First-principles data

beta-ditantalum nitride(10-10) slab | DFT (r2SCAN) | E_surf: 3.00 J m⁻²
RbAu (space group Fm-3m) | DFT (r2SCAN) | modulus of elasticity in shear: 5 GPa | Young modulus: 13 GPa
Th3LaN5 (space group Cm, #8) | hybrid DFT (HSE06) | calculated energy gap: 1.82 eV
BOF (space group P21/c) | r2SCAN+D4 | volume: 9.4 Å^3/atom
BaBe3O4 (space group P6322) | DFT (r2SCAN) | volume: 10.8 Å^3/atom
stannic oxide (SnO2) (space group P4_2/nmc, #137) | HSE06+D3 | volume: 11.1 Å^3/atom; vs experimental value: SnO2 (P42/mnm): volume = 11.91 Å³/atom (diffraction)
HO–Si–O–Si(O)–CH3 surface dimer under +1.5% strain | VASP (PBE, initial state) | Si 2p CLS (left atom): 0.66 eV | ΔBE(Si 2p, right atom): 0.52 eV
tripotassium vanadate (K3VO4) (space group Pnma, #62) | hybrid DFT (HSE06) | calculated energy gap: 5.70 eV